Computed values

Compound & Space group & Case & Functional & Remark & Result & observed \\
\hline
hexagonal TaGe & P6$_3$/mmc & - & r²SCAN & - & mass density 9.676 g cm⁻³; avg. NN distance r$_{NN}$ 2.542 Å; unit-cell edge length a 4.446 Å; cell parameter along the c axis 5.084 Å; average Ta-site bond length (4 nearest neighbors) 2.554 Å & - \\
rock-salt TiC & Fm-3m & - & GGA-PBEsol & - & mass density 5.025 g cm⁻³; avg. NN distance r$_{NN}$ 2.147 Å; unit-cell edge length a 4.293 Å; average Ti-site bond length (6 nearest neighbors) 2.147 Å & density 4.94 g/cm³ (theoretical density), a = 4.32 Å \\
cubic In$_3$GaP$_4$ & P$\bar{4}$3m & - & GGA-PBEsol & - & mass density 4.658 g cm⁻³; avg. NN distance r$_{NN}$ 2.443 Å; unit-cell edge length a 5.767 Å; average distance d$_{avg}$ from In to the 4 nearest atoms 2.536 Å; average distance d$_{avg}$ from Ga to the 4 nearest atoms 2.387 Å & - \\
trigonal InAl$_2$As$_3$ & P3m1 & - & GGA-PBEsol & - & mass density 4.429 g cm⁻³; avg. NN distance r$_{NN}$ 2.481 Å; unit-cell edge length a 4.113 Å; cell parameter along the c axis 10.07 Å; average As-site bond length (4 nearest neighbors) 2.520 Å & - \\
zinc-blende BeSe & F-43m & -2.4% uniaxial strain along [110] & GGA-PBEsol & - & mass density 4.393 g cm⁻³; avg. NN distance r$_{NN}$ 2.202 Å; shortest center-to-vertex distance in the Se coordination polyhedron 2.202 Å; longest Se–neighbour distance in the first coordination sphere 2.220 Å; mean transverse normal strain 0.506 % & unstrained BeSe (sphalerite, F-43m): density 4.315 g/cm³ \\
trigonal ZrWSi & P3m1 & - & GGA-PBEsol & - & mass density 9.474 g cm⁻³; avg. NN distance r$_{NN}$ 2.539 Å; unit-cell edge length a 3.319 Å; cell parameter along the c axis 5.571 Å; average Si-site bond length (6 nearest neighbors) 2.577 Å & - \\
Pt2Ga3 & P-3m1 & - & GGA-PBEsol & - & mass density 12.23 g cm⁻³; avg. NN distance r$_{NN}$ 2.523 Å; unit-cell edge length a 4.245 Å; cell parameter along the c axis 5.214 Å; average Pt-site bond length (11 nearest neighbors) 2.717 Å & a = 4.22, c = 5.17 Å (D5_13) \\
rhombohedral Sr$_2$N & R$\bar{3}$m & - & GGA-PBEsol & - & mass density 3.652 g cm⁻³; avg. NN distance r$_{NN}$ 2.582 Å; unit-cell edge length a 3.798 Å; cell parameter along the c axis 20.66 Å; average Sr-site bond length (3 nearest neighbors) 2.582 Å & density 3.547 g/cm³ (X-ray), a = 3.857, c = 20.696 Å (anti-CdCl2 type, neutron powder diffraction) \\
rock-salt ScSb & Fm$\bar{3}$m & +1% biaxial strain in the (110) plane & GGA-PBEsol & - & mass density 5.597 g cm⁻³; avg. NN distance r$_{NN}$ 2.905 Å; shortest center-to-vertex distance in the Sc coordination polyhedron 2.905 Å; longest Sc–neighbour distance in the first coordination sphere 2.931 Å; perpendicular strain ε$_⊥$ along the (110) normal -0.791 % & - \\
WTaC & R3m & - & GGA-PBEsol & - & mass density 16.11 g cm⁻³; avg. NN distance r$_{NN}$ 2.128 Å; unit-cell edge length a 3.028 Å; cell parameter along the c axis 14.67 Å; average Ta-site bond length (3 nearest neighbors) 2.164 Å & - \\
B19 TiPt & Pmma & - & GGA-PBEsol & - & mass density 13.37 g cm⁻³; avg. NN distance r$_{NN}$ 2.723 Å; unit-cell edge length a 4.571 Å; b 2.739 Å; cell parameter along the c axis 4.822 Å; average Ti-site bond length (12 nearest neighbors) 2.783 Å & a = 4.592, b = 2.761, c = 4.838 Å (powder, on the paper's own axes) \\
tetragonal TiIn$_2$ & I4/mmm & - & r²SCAN & - & mass density 7.281 g cm⁻³; avg. NN distance r$_{NN}$ 2.953 Å; unit-cell edge length a 3.107 Å; cell parameter along the c axis 13.11 Å; average In-site bond length (12 nearest neighbors) 3.157 Å & - \\
L12 Ag$_3$In & - & -0.5% biaxial strain in the (001) plane & GGA-PBEsol & doubtful: the k-mesh, or the interpolation on it, may be too coarse & mass density 10.23 g cm⁻³; longest In–neighbour distance in the first coordination sphere 2.939 Å; perpendicular strain ε$_⊥$ along the (001) normal 1.266 % & - \\
α-TiAu & - & - & GGA-PBEsol & - & mass density 12.38 g cm⁻³; avg. NN distance r$_{NN}$ 2.702 Å; unit-cell edge length a 3.305 Å; cell parameter along the c axis 6.017 Å; average Au-site bond length (12 nearest neighbors) 2.911 Å & a = 3.33 Å (TiCu type (B11), room-temperature phase) \\
ZrNbC2 & P-3m1 & - & GGA-PBEsol & - & mass density 6.934 g cm⁻³; avg. NN distance r$_{NN}$ 2.299 Å; unit-cell edge length a 3.196 Å; cell parameter along the c axis 5.636 Å; average Zr-site bond length (6 nearest neighbors) 2.370 Å & - \\
tetragonal HfNbC$_2$ & P4/mmm & 1 + 1 superlattice & GGA-PBEsol & - & mass density 10.60 g cm⁻³; avg. NN distance r$_{NN}$ 2.254 Å; unit-cell edge length a 3.204 Å; cell parameter along the c axis 4.507 Å; average distance d$_{avg}$ from Hf to the 6 nearest atoms 2.261 Å; average distance d$_{avg}$ from Nb to the 6 nearest atoms 2.261 Å & - \\
chalcopyrite AgGaTe$_2$ & - & - & GGA-PBEsol & - & mass density 6.022 g cm⁻³; avg. NN distance r$_{NN}$ 2.663 Å; unit-cell edge length a 6.271 Å; cell parameter along the c axis 12.14 Å & density 6.05 g/cm³ (chalcopyrite, X-ray), a = 6.29, c = 11.95 Å (experiment) \\
scheelite SrWO$_4$ & - & - & GGA-PBEsol & - & mass density 6.407 g cm⁻³; avg. NN distance r$_{NN}$ 1.925 Å; unit-cell edge length a 5.419 Å; average distance d$_{avg}$ from Sr to the 8 nearest atoms 2.577 Å & density 6.35 g/cm³ (scheelite, calculated from X-ray cell), a = 5.417, c = 11.951 Å (scheelite) \\
tetragonal Nb$_2$Fe$_2$SbAs & P$\bar{4}$m2 & - & GGA-PBEsol & - & mass density 8.558 g cm⁻³; avg. NN distance r$_{NN}$ 2.488 Å; average distance d$_{avg}$ from Sb to the 4 nearest atoms 2.525 Å; average distance d$_{avg}$ from As to the 4 nearest atoms 2.470 Å & - \\
rhombohedral Y$_2$MgB$_6$ & R$\bar{3}$m & - & GGA-PBEsol & - & mass density 4.422 g cm⁻³; avg. NN distance r$_{NN}$ 2.075 Å; unit-cell edge length a 5.532 Å; cell parameter along the c axis 11.35 Å; average distance d$_{avg}$ from Y to the 12 nearest atoms 2.646 Å; average distance d$_{avg}$ from Mg to the 12 nearest atoms 2.633 Å & - \\
HfV3N4 & P4/mmm & - & GGA-PBEsol & - & mass density 8.584 g cm⁻³; avg. NN distance r$_{NN}$ 2.016 Å; unit-cell edge length a 2.985 Å; cell parameter along the c axis 8.410 Å; average V-site bond length (6 nearest neighbors) 2.100 Å & - \\
RbICl2 & R-3m & - & r²SCAN & - & mass density 3.497 g cm⁻³; avg. NN distance r$_{NN}$ 2.810 Å; unit-cell edge length a 6.136 Å; cell parameter along the c axis 12.38 Å; average Rb-site bond length (8 nearest neighbors) 3.591 Å & - \\
zinc-blende SiGe & - & -1.6% biaxial strain in the (001) plane & GGA-PBEsol & - & mass density 3.977 g cm⁻³; avg. NN distance r$_{NN}$ 2.391 Å; shortest center-to-vertex distance in the Si coordination polyhedron 2.391 Å; longest Si–neighbour distance in the first coordination sphere 2.391 Å; perpendicular strain ε$_⊥$ along the (001) normal 1.236 % & - \\
CsCl-type ZrRu & - & -1.5% biaxial strain in the (001) plane & GGA-PBEsol & - & mass density 9.634 g cm⁻³; avg. NN distance r$_{NN}$ 2.782 Å; shortest center-to-vertex distance in the Zr coordination polyhedron 2.782 Å; longest Zr–neighbour distance in the first coordination sphere 2.782 Å; perpendicular strain ε$_⊥$ along the (001) normal 1.205 % & - \\
cubic NbRu$_2$Ti & Fm$\bar{3}$m & - & GGA-PBEsol & - & mass density 9.620 g cm⁻³; avg. NN distance r$_{NN}$ 2.679 Å; unit-cell edge length a 6.187 Å; average Ti-site bond length (8 nearest neighbors) 2.679 Å & - \\
A15 Nb$_3$Ga & Pm$\bar{3}$n & - & r²SCAN & - & mass density 8.432 g cm⁻³; avg. NN distance r$_{NN}$ 2.655 Å; unit-cell edge length a 5.158 Å; average Ga-site bond length (12 nearest neighbors) 2.883 Å & a = 5.171 Å (Cr3Si type, annealed) \\
GaScN2 & P3m1 & - & GGA-PBEsol & - & mass density 4.636 g cm⁻³; avg. NN distance r$_{NN}$ 1.994 Å; unit-cell edge length a 3.334 Å; cell parameter along the c axis 10.62 Å; average Sc-site bond length (4 nearest neighbors) 2.059 Å & - \\
cubic Pb$_4$TeS$_3$ & Pm$\bar{3}$m & - & GGA-PBEsol & - & mass density 7.884 g cm⁻³; avg. NN distance r$_{NN}$ 3.026 Å; unit-cell edge length a 6.052 Å; average distance d$_{avg}$ from Te to the 6 nearest atoms 3.026 Å; average distance d$_{avg}$ from S to the 6 nearest atoms 3.026 Å & - \\
Heusler ScNi$_2$Sn & - & - & GGA-PBEsol & - & mass density 7.920 g cm⁻³; avg. NN distance r$_{NN}$ 2.675 Å; unit-cell edge length a 6.177 Å; average Sn-site bond length (8 nearest neighbors) 2.675 Å & a = 6.228 Å (diffraction) \\
hexagonal PdS & P6$_3$/mmc & - & GGA-PBEsol & - & mass density 7.316 g cm⁻³; avg. NN distance r$_{NN}$ 2.506 Å; unit-cell edge length a 3.583 Å; cell parameter along the c axis 5.655 Å; average Pd-site bond length (8 nearest neighbors) 2.586 Å & PdS (B34, P42/m): density 6.6 g/cm³ \\
vacancy-ordered double perovskite Rb₂PtCl₆ & Fm3̄m & - & r²SCAN & - & mass density 3.873 g cm⁻³; avg. NN distance r$_{NN}$ 2.601 Å; unit-cell edge length a 9.975 Å; average Rb-site bond length (12 nearest neighbors) 3.530 Å & density 3.94 g/cm³ (290.65 K), a = 9.9 Å (K2PtCl6 type (J1_1)) \\
CsCl-type LiMg & - & - & GGA-PBEsol & - & mass density 1.307 g cm⁻³; avg. NN distance r$_{NN}$ 2.955 Å; unit-cell edge length a 3.412 Å; average Mg-site bond length (8 nearest neighbors) 2.955 Å & - \\